At the r2SCAN level, a neutral Ga vacancy in CsGaSe2 (C2/c) (32-atom cell) shows a total spin magnetic moment of the cell of 1 Bohr magnetons and a max. atomic spin moment ms of 0.248 Bohr magnetons.
According to SCAN, the Pb2SnSSe2 (100) surface (Imm2) (4.2 Å thick) (remark: doubtful: it includes the strain energy of another functional's geometry) has a γ_surf of 0.2 J/m2.
According to GW (G0W0 from r2SCAN), natrochalcite-type NaH3Co2Mo2O10 has a calculated largest eigenvalue gap in the neighborhood of the Fermi level of 3.418 eV and a calculated E_LUMO − E_HOMO of 3.418 eV.
At the HSE06 level, WAl3 (C2/m) shows a N(E) within ~0.4 eV of EF of 0.113 states/eV per atom.
At the DD-RSH-CAM level, GaAl5PAs5 (R3) shows a calculated largest eigenvalue gap in the neighborhood of the Fermi level of 2.355 eV and a calculated E_LUMO − E_HOMO of 2.355 eV.
At the r2SCAN level, YScSn (P4/nmm) shows a formation energy of -0.8 eV atom⁻¹.
At the rVV10 level, VCl2I (Cmcm) shows an average volume per atom of 28 Å3/atom.
At the PBEsol level, a Mn_Cr center in CrAl5 (C2/c) (1/6 substitution) shows a substitution energy of 0.0 eV.
When Ti5Si4 (P41212) is measured, the formation enthalpy is -707 kJ/mol (direct reaction calorimetry). At the PET-MAD-S 1.6 (machine-learned potential) level, Ti5Si4 (P4_12_12) shows a formation energy of -0.8 eV atom⁻¹.
According to HSE06, a slab model of the (100) surface of CsVS3 (slab thickness of about 10 Å, surface indexed in the ordered cell) has a calculated VBM–CBM gap of 0.2 eV.
According to HSE06, a (100) film of MgY4In3 (about 10 Å thick ({110} on the underlying cubic axes), with Pb for the outermost In) has a N(E) within ~0.2 eV of EF of 0.537 states/eV per atom.
According to r2SCAN, TiMo5Ge2 (P-4m2) has a N(E) within ~0.4 eV of EF of 0.443 states/eV per atom.
According to HSE06, an atomically thin sheet of Ge3S2I2 (C2/m) (layer count 1) has a conduction-band effective mass of 0.16 mₑ.
At the PBEsol level, the (110) face of iron(II) fluoride (FeF2) (C2/m) (6.5 Å thick) (remark: not the ground state) shows a calculated VBM–CBM gap of 0.2 eV.
At the r2SCAN level, a Vac_Zr⁰ center in ZrCuSn (P6_3mc) (36-atom simulation cell, with respect to the elemental phases) shows an energy of formation of 1.4 eV.
According to HSE06, the (100) surface of Rb2CdCl2Br2 (I4/mmm) (10.4 Å film) has a γ_surf of 0.1 J/m2.
At the TASK level, an atomically thin sheet of V2MoTe6 (C2/m) (layer count 1) (remark: doubtful) shows a work function φ of 4.5 eV.
At the r2SCAN+rVV10 level, the TaNiGe (100) surface (Pnma) (6.2 Å thick) shows a N(E) within ~0.2 eV of EF of 0.972 states/eV per atom.
At the HSE06 level, the ordered Mg0.4Cd0.6Se0.6Te0.4 (11-20) surface (R3m) (4.4 Å thick) shows an electron affinity of 3.2 eV.
According to HSE06, Al3In2GaP4As2 (Cm) has a mass density of 3.951 g/cm3, an average nearest-neighbor distance ⟨dNN⟩ of 2.406 angstrom, a cell length a of 20.88 angstrom, a lattice constant b of 4.016 angstrom, a unit-cell parameter c of 6.949 angstrom and an angle β between the conventional lattice vectors a and c of 109.4 degrees.
At the r2SCAN level, the Mn2Ag2AlS6 (010) surface (C2/m) (5.1 Å thick) shows a magnetization M of 0.6 Bohr magnetons per atom.
According to r2SCAN, a Cd_Ga center (site 4 of 6) in Ga6N3P2As (Pm) (1/12 substitution) has a N(E) within ~0.4 eV of EF of 0.077 states/eV per atom.
At the TM level, a neutral Ti-on-Al antisite (site 2 of 3) in Ti6CuAl5 (Cmmm) (36-atom cell, from the pure elements) (remark: doubtful: it includes the strain energy of another functional's geometry) shows an energy of formation of 1.2 eV.
According to HSE06, the CaLa5Au6 (001) surface (Immm) (15.7 Å thick) (remark: doubtful) has a N(E) within ~0.2 eV of EF of 0.599 states/eV per atom.
At the r2SCAN+rVV10 level, a Cd_Sn⁰ center (site 1 of 2) in CdSnO2 (Pmm2) (24-atom simulation cell, with respect to the elemental phases) (remark: doubtful: it includes the strain energy of another functional's geometry) shows an energy of formation of 1.4 eV.
At the LDA level, a neutral S vacancy (site 4 of 4) in SnGe4S4Se (Cm) (30-atom cell, from the pure elements) (remark: doubtful: it includes the strain energy of another functional's geometry) shows an energy of formation of 2.2 eV.
According to r2SCAN, SrCaAg (I4mm) has a N(E) within ~0.2 eV of EF of 0.821 states/eV per atom and a ⟨vF⟩ of 4.420 10⁵ m/s.
At the LDA level, a (0001) film of V2Ru (about 13 Å thick ({111} on the underlying cubic axes), with Nb for the outermost V) shows a N(E) within ~0.2 eV of EF of 0.842 states/eV per atom.
At the PBEsol+D3(BJ) level, SnSi7C8 (Fmm2) (remark: doubtful: it includes the strain energy of another functional's geometry) shows a formation energy of -0.1 eV atom⁻¹.
According to SevenNet-l3i5 (machine-learned potential), a Vac_Ti⁰ center in Ba3Ti2InO9 (P-3m1) (30-atom simulation cell, with respect to the elemental phases) has an energy of formation of 14.2 eV.
According to r2SCAN, In substituting for V in LaVO4 (P21/c) (1 in 4) has a total spin magnetic moment of the cell of 2 Bohr magnetons and a max. atomic spin moment ms of 0.886 Bohr magnetons.
At the PBEsol level, a Ca_Pt⁰ center (site 3 of 4) in Ca2HfPt7P3 (I-4m2) (26-atom simulation cell, with respect to the elemental phases) shows an energy of formation of 1.8 eV.